DFT results

cubic MnZn4 in Im-3m, +2% uniaxial strain along [001], other dimensions held | DFT-PBEsol (remark: not the ground state) | net spin moment: 0.00 Bohr magnetons per atom
VTaO4 in Cmc21 | DFT-r2SCAN | net spin moment: 0.33 Bohr magnetons per atom
monoclinic CdMnSe2 in Pm | PBE+U | net spin moment: 0.00 Bohr magnetons per atom
tetragonal RuCoNi in I4mm, on the lattice of FeCoNi | DFT (LDA) | net spin moment: 0.00 Bohr magnetons per atom
NiCO3 in R-3c | DFT-r2SCAN (remark: not the ground state) | net spin moment: 0.40 Bohr magnetons per atom
orthorhombic BaCoSb in Pnma | DFT-PBE | net spin moment: 0.50 Bohr magnetons per atom
trigonal ScVBr6 in P-31m, -1% uniaxial strain along [1-100] | rVV10 | net spin moment: 0.25 Bohr magnetons per atom
Mn2PtPd5 in P4/mmm, -0.8% biaxial strain in the (110) plane | DFT-PBEsol | net spin moment: 1.07 Bohr magnetons per atom
VNi3Te8, 2D form, +0.75% biaxial strain in its plane | DFT-r2SCAN | net spin moment: 0.15 Bohr magnetons per atom
monoclinic MnZnSe2 in Cm | mBJ | net spin moment: 0.00 Bohr magnetons per atom
CdMnS2 in Cm, +2.4% uniaxial strain along [100] | PBE0 | net spin moment: 0.00 Bohr magnetons per atom
trigonal EuCd2Sb2 in P-3m1, at 6 GPa | RPBE | net spin moment: 1.40 Bohr magnetons per atom [experiment: EuCd2Sb2 (trigonal layered, CaAl2Si2 type, P-3m1) at ambient pressure: saturation moment per atom = 1.39 μB (single crystal, 1.8 K, SQUID magnetization)]